{"formula": "Pt4CuCa", "sg": "#65", "xc": "PET-OMAD-S (machine-learned potential)", "mean atomic volume [Å3/atom]": 17.1}
{"formula": "trigonal magnesium antimonide", "case": "In(Mg) (7-fold site), on 1 of 18 sublattice sites", "xc": "PBEsol", "cell parameter a [Å]": 4.568, "lattice constant c [Å]": 7.196, "avg. dopant–NN distance (7 neighbors) [Å]": 3.028, "relative variation of the volume per atom [%]": 0.779}
{"formula": "WGeSi", "sg": "#107", "xc": "PBE", "remark": "without LO-TO splitting", "highest phonon wavenumber at q = 0 (without LO–TO splitting) [cm^-1]": 360}
{"formula": "(010) NiPtGeSi surface", "sg": "#26", "case": "6.0 Å thin film", "xc": "PBEsol", "DOS near EF (about ±0.2 eV) [states/eV per atom]": 0.626}
{"formula": "dhcp Co", "sg": "P63/mmc", "xc": "rSCAN", "net spin moment [μB per atom]": 1.76, "lab value": "Co (phase not stated): saturation moment per atom = 1.72 μB (at absolute zero)"}
{"formula": "TaTiGe2Si2", "sg": "#5", "xc": "PBEsol", "ΔEf [eV atom⁻¹]": -0.50}
{"formula": "SnPS3", "sg": "#148", "case": "2D form, 2 ML", "xc": "LDA", "electron affinity χ [eV]": 4.21}
{"formula": "cubic BAs", "sg": "F-43m", "xc": "PBE", "average high-frequency dielectric constant": 9.862, "long-wavelength index of refraction (isotropic average)": 3.140, "refractive index difference ne − no": 0.000, "lab value": "refractive index = 3.04 (at 908 nm, Fabry-Perot interference)"}
{"formula": "(11-20) Zr2HfS6 surface", "sg": "#164", "case": "4.7 Å thin film", "xc": "PBEsol", "valence band maximum below the vacuum level [eV]": 5.08}
{"formula": "ordered Si0.25Ge0.75", "sg": "#115", "xc": "PBEsol", "bulk modulus B0 [GPa]": 75}
{"formula": "MgZnO2", "sg": "R-3m", "case": "(10-10) surface, 4.4 Å film", "xc": "PBE", "average nearest-neighbour interatomic distance [Å]": 1.910, "z_max − z_min of the slab's atomic positions [Å]": 4.529, "smallest interatomic separation [Å]": 1.780}
{"formula": "(100) PbSnSeTe surface", "sg": "#129", "case": "8.8 Å thin film", "xc": "PBE", "remark": "doubtful: it includes the strain energy of another functional's geometry", "surface energy [J m-2]": 0.20}
{"formula": "Ga2AlTiO6", "sg": "#146", "xc": "PBEsol", "remark": "doubtful", "DOS near EF (about ±0.4 eV) [states/eV per atom]": 0.327, "spin polarisation of the electronic states near the Fermi level [%]": 93.73}
{"formula": "B2 NiAl", "sg": "Pm-3m", "case": "neutral Ni-on-Al antisite, 32-atom cell, Ni-rich", "xc": "PBEsol", "E_f [eV]": -0.32}
{"formula": "(100) ReGe2 surface", "sg": "#12", "case": "8.0 Å thin film", "xc": "r2SCAN+D3(BJ)", "WF [eV]": 4.75}
{"formula": "SiO2 (silica)", "sg": "#182", "case": "Sb(Si), 8.33% Sb doping", "xc": "PBEsol", "cell parameter a [Å]": 5.070, "lattice constant c [Å]": 8.789, "avg. dopant–NN distance (4 neighbors) [Å]": 1.985, "relative variation of the volume per atom [%]": 2.616}